Calculated properties

According to DFT-PBEsol, BaPbSn2O6 (Cm) (remark: doubtful: it relaxed to a cell whose proportions differ from the given one's by over 8%) has a theoretical smallest direct gap of 1.800 eV.
At the DFT-PBEsol level, Mg$_{2}$GeO$_{2}$S$_{2}$ (Cm) shows a lattice constant a of 11.60 Å, a lattice constant b of 6.701 Å, a lattice constant c of 5.453 Å, a density of 3.409 g/cm³, a mean distance to the nearest neighbour of 2.011 Å and a β of the conventional cell of 91.65 °.
Experiment gives SnO2 (P42/mnm) at ambient pressure a volume of 11.91 Å³/atom (diffraction). At the DFT-PBE level, pyrite-type SnO2 (Pa-3) (at 8 GPa) shows a volume of 11 Å³/atom.
In the lab, MgAgSb (I-4c2) shows a volume of 22.27 Å³/atom (diffraction). According to DFT-PBEsol, MgAgSb (F-43m) has a volume of 23 Å³/atom.